{"formula": "V8CN", "sg": "P4/mmm", "xc": "PBE", "volume [Å³ per atom]": 12.3}
{"formula": "Ge5Si3", "sg": "P3m1", "case": "under uniaxial strain of -1.2% in the [0001] direction", "xc": "PET-OMat-S (machine-learned potential)", "volume [Å³ per atom]": 22.2}
{"formula": "NbTiLaKO6", "sg": "F-43m", "case": "2.5 GPa", "xc": "optB88-vdW", "volume [Å³ per atom]": 12.5}
{"formula": "TlLiF4", "sg": "R-3m", "xc": "PBE", "volume [Å³ per atom]": 12.9}
{"formula": "NaInO", "sg": "P4/mmm", "case": "+2% (001) biaxial strain", "xc": "rVV10", "volume [Å³ per atom]": 18.0}
{"formula": "AlCuNi", "sg": "Cm", "case": "under uniaxial strain of +2.4% in the [001] direction", "xc": "EAM (force field)", "remark": "doubtful: it relaxed to a cell whose proportions differ from the given one's by over 8%", "volume [Å³ per atom]": 13.3}
{"formula": "Sn3MgO4", "sg": "P4mm", "xc": "optB88-vdW", "volume [Å³ per atom]": 18.5}
{"formula": "Na4Cu3FeF12", "sg": "Amm2", "xc": "PBE+U", "volume [Å³ per atom]": 13.5}
{"formula": "A15 Ta3Sb", "xc": "PBEsol", "volume [Å³ per atom]": 18.0, "lab value": "volume = 18.24 Å³/atom (diffraction)"}
{"formula": "HfSn2GeP4", "sg": "Cm", "xc": "LDA", "volume [Å³ per atom]": 24.6}
{"formula": "Sb4S3Te3", "sg": "Immm", "xc": "MACE-MPA-0 (machine-learned potential)", "remark": "doubtful: it relaxed to a cell whose proportions differ from the given one's by over 8%", "volume [Å³ per atom]": 28.1}
{"formula": "NiLa2S4", "sg": "I4/mmm", "case": "under uniaxial strain of -1% in the [001] direction", "xc": "MACE-MPA-0 (machine-learned potential)", "volume [Å³ per atom]": 22.6}